At the PBEsol+DMFT level, Ag2TiCrS4 in P2/m (on the lattice of Na2TiCrS4) shows a calculated E$_g$ of 0.0 eV.
At the SCAN+rVV10 level, beryllium (Be) in P6$_3$/mmc shows a product of resistivity and electron mean free path along the c direction of 23.42 10⁻¹⁶ Ω m².
At the r²SCAN+rVV10 level, HfSnSSe3 in Cm (remark: doubtful) shows a CBM effective mass of 0.40 m_e.
According to PET-OMat-S (machine-learned potential), BaSrZnAs$_2$ in Cmc2$_1$ (remark: without LO-TO splitting) has a maximum zone-center phonon frequency (no LO-TO splitting) of 178 1/cm.
Experiment gives HgTe (F-43m) at ambient pressure a volume of 33.85 Å³/atom (diffraction). At the TM level, zinc-blende mercury telluride (pressure: 2 GPa) shows a cell volume per atom of 33 A^3/atom.
According to PET-MAD-S 1.6 (machine-learned potential), MgScHf in P3m1 has a ΔE$_f$ of 0.1 eV atom⁻¹.
According to r²SCAN, Ti$_2$Sn in P6$_3$/mmc (-3% equibiaxial strain in (0001)) has an electronic density of states near the Fermi level (within about 0.2 eV) of 0.467 states/eV per atom, a ΔE vs. the undeformed cell of 34.91 meV per atom and a half-trace of the in-plane stress tensor (compression negative) of -10.94 GPa.
At the WC level, AgSb$_2$Sn in P4mm (remark: doubtful: it includes the strain energy of another functional's geometry) shows a ΔE$_f$ of 0.2 eV atom⁻¹.
According to HSE06+D3(BJ), ZrTa$_3$Si$_3$GeTe$_4$ in Cm has a cell volume per atom of 20 A^3/atom.
At the HLE16 level, Zn$_4$SeTe$_3$ in I$\bar{4}$2m shows a CBM effective mass of 0.16 m_e.
At the DFT-LDA level, CsKBiF6 in P3m1 (remark: doubtful: it relaxed to a cell whose proportions differ from the given one's by over 8%) shows a cell volume per atom of 16 A^3/atom.
At the r²SCAN level, RuPd in P4/nmm shows a ρ of 12.11 g/cc, a mean nearest-neighbor separation of 2.638 Å, an a-axis length of 2.708 Å, a c-axis length of 7.758 Å and an average Pd-site bond length (12 nearest neighbors) of 2.762 Å.
According to r²SCAN, Cs2LaBiS4 in P2/m has a ρ of 4.843 g/cc, a mean nearest-neighbor separation of 3.040 Å, an a-axis length of 7.377 Å, a unit cell dimension b of 4.267 Å, a c-axis length of 8.448 Å and a ∠(a, c) of the conventional cell of 106.9 deg.
According to GFN1-xTB (tight binding), Si$_4$CGe$_3$ in Amm2 (pressure: 3 GPa) has a cell volume per atom of 20 A^3/atom.
According to HSEsol, Al$_4$AsS$_3$ in I4/mmm (+2.4% [001] uniaxial strain) has a lowest Γ-point phonon frequency excluding acoustic modes (imaginary reported as negative) of -77.30 1/cm.
According to r²SCAN+rVV10, WIr2Ni in P4/mmm has a ΔE$_f$ of -0.1 eV atom⁻¹.
According to r²SCAN, LaRu$_2$GeP in I4mm has a ρ of 8.235 g/cc, a mean nearest-neighbor separation of 2.531 Å, an a-axis length of 4.178 Å, a c-axis length of 10.27 Å and an average La-site bond length (22 nearest neighbors) of 3.493 Å.
At the HSE06+D3(BJ) level, As$_2$S$_2$Se in R3m shows a calculated direct gap E$_g$,dir of 1.011 eV and a harmonic mean of the directional hole effective masses of 0.439 m_e.
According to PET-OMAD-S (machine-learned potential), BaCaCu$_2$Ga$_2$ in P$\bar{3}$m1 has a G$_{Hill}$ of 16.92 GPa, a VRH-averaged elastic modulus E of 45.22 GPa, an elastic stiffness coefficient c$_{11}$ of 81.54 GPa, an elastic stiffness coefficient c$_{12}$ of 30.55 GPa, an elastic stiffness coefficient c$_{13}$ of 32.50 GPa and an elastic stiffness coefficient c$_{33}$ of 63.24 GPa.
At the PET-OMat-S (machine-learned potential) level, KNa$_2$Sb in Fm$\bar{3}$m shows a longitudinal sound speed in the polycrystalline material of 3.365 km s⁻¹, a transverse sound velocity v$_t$ of the polycrystalline aggregate of 1.961 km s⁻¹ and an elastic Debye temperature θ$_D$ of 209.0 K.
In experiments on Al0.4Ga0.6Sb (alloy, F-43m), the band gap is 1.16 eV (300 K, cast ingot, p-type 8.6e17 to 2.8e18 cm-3, optical). According to DD-r²SCANH, Ga3Al2Sb5 in R3m has a calculated direct gap E$_g$,dir of 0.946 eV.
According to GGA-PBEsol, triclinic RbK₃I₄Br₂Cl₂ in P1, No. 1 (remark: doubtful) has a harmonic mean of the directional hole effective masses of 1.952 m_e.
According to PET-OMat-S (machine-learned potential), Ti$_2$Co in I4/mmm (pressure: 2 GPa) (remark: without LO-TO splitting) has a maximum zone-center phonon frequency (no LO-TO splitting) of 337 1/cm.
According to GGA-PBEsol, Pt$_3$Au$_2$ in P$\bar{3}$m1 (+3% equibiaxial strain in (11$\bar{2}$0)) (remark: without LO-TO splitting) has a maximum zone-center phonon frequency (no LO-TO splitting) of 140 1/cm.